Computed values

- Hg7SeSTe5 (Cm), -0.75% isotropic strain within the (001) plane: DFT-LDA cell parameter a 19.19 Å, b 4.442 Å, c 10.98 Å, density ρ 8.202 g/cm3, ⟨d<sub>NN</sub>⟩ 2.677 Å, minimum distance from Te to its nearest neighbors 2.754 Å
- BaSrTi<sub>2</sub>O<sub>6</sub> (P4/mmm): GGA-PBEsol (remark: doubtful) hole effective mass m<sub>h</sub>* harmonically averaged over directions 1.106 m_0
- tetragonal CuMnAs, +3% biaxial strain in the (001) plane: GGA-PBE maximum local spin moment 3.591 μ_B, ΔE vs. the undeformed cell 8.467 meV/atom, ⟨σ<sub>∥</sub>⟩ (tension positive) 3.206 GPa [experiment: CuMnAs (tetragonal Cu2Sb type, P4/nmm): ordered moment 3.6 μB (film, for Mn, 300 K, neutron diffraction)]
- HfZrO4 (P-4m2): WC average electron effective mass 0.86 m_0
- Janus SnSSe, -0.8% biaxial strain in the (0001) plane: HSE06@PBE calculated smallest valence-to-conduction band gap at the same k-point 2.079 eV
- Ga2NP (P-6m2): vdW-DF-cx (remark: doubtful) average DOS within approximately ±0.2 eV of the Fermi level 0.085 states/eV per atom
- Sc<sub>5</sub>Al<sub>2</sub>P<sub>7</sub> (C2/m): SevenNet-l3i5 (machine-learned potential) (remark: without LO-TO splitting) highest-frequency Γ mode without LO–TO splitting 316 cm⁻¹
- V2IrNiSi2 (R3m): PET-OMat-S (machine-learned potential) atomic volume 15.1 Å³/atom
- Ta2NbVO10 (Pm), +2% biaxial strain in the (100) plane: GGA-PBE ΔE vs. the undeformed cell 12.85 meV/atom, ⟨σ<sub>∥</sub>⟩ (tension positive) 7.466 GPa
- Ta2NbN3 (P-6), -1.2% biaxial strain in the (0001) plane: GGA-PBE strain along the (0001) plane normal 0.634 %
- ScGe<sub>2</sub>SbSe<sub>5</sub> (P3m1), +3% uniaxial strain along [1-100]: GLLB-SC calculated electronic band gap 1.03 eV
- PdSe (P4<sub>2</sub>/m): DFT-LDA average DOS within approximately ±0.4 eV of the Fermi level 0.226 states/eV per atom
- Zr<sub>3</sub>Ti<sub>3</sub>Hg<sub>2</sub> (R32): PET-OMat-S (machine-learned potential) enthalpy of formation -0.11 eV/atom
- Co<sub>2</sub>GaAl (P4/mmm), +1% uniaxial strain along [110]: GGA-PBE (remark: without LO-TO splitting) highest-frequency Γ mode without LO–TO splitting 349 cm⁻¹
- zeta′-Au<sub>5</sub>Sn: RPBE average DOS within approximately ±0.2 eV of the Fermi level 0.280 states/eV per atom
- ScGaAl<sub>2</sub>N<sub>4</sub> (P3m1): GGA-PBE hole effective mass m<sub>h</sub>* harmonically averaged over directions 0.656 m_0